At the GGA-PBEsol level, the (010) surface of Nb2WMo3 (space group Cmm2) (4.5 Å film) shows a work function of 4.55 eV.
At the GGA-PBEsol level, the (010) surface of Ni2GeSi (space group P21/m) (10.1 Å film) shows a work function of 4.76 eV.
According to GGA-PBE, IrNiSi2(010) surface (space group Pmc2_1, #26) (17.9 Å slab) has a work function of 4.67 eV.
At the GGA-PBE level, Hf4CN(010) surface (space group Cmmm, #65) (3.8 Å slab) shows a work function of 3.63 eV.
At the GGA-PBE level, HfZrTiN3(010) surface (space group Imm2, #44) (4.4 Å slab) shows a work function of 1.92 eV.
At the r²SCAN level, the (001) surface of W2Mo (space group I4/mmm) (14.2 Å film) shows a work function of 4.06 eV.
At the GGA-PBEsol level, W3Mo2(110) surface (space group C2/m, #12) (8.4 Å slab) shows a work function of 4.32 eV.
According to optB86b-vdW, the (110) surface of Nb (space group Im-3m) (11.5 Å film) has a work function of 4.72 eV. When the (110) surface of Nb (Im-3m) is measured, the work function is 4.63 eV ((110) face).
According to GGA-PBEsol, Mg_{Sb} (5-fold site) in a sheet of BiSbTe3 (1 of 6 replaced) (remark: doubtful) has a work function of 4.53 eV.
According to GGA-PBE, InGa4(100) surface (space group P4/nbm, #125) (5.7 Å slab) has a work function of 4.24 eV.
At the GGA-PBE level, TaNbP2(100) surface (space group Imm2, #44) (9.9 Å slab) shows a work function of 4.65 eV.
At the GGA-PBEsol level, 4H hexagonal metallic silver(0001) surface (12.1 Å slab) shows a work function of 4.56 eV. As measured, Ag (Fm-3m) has a work function of 4.26 eV (pure bulk).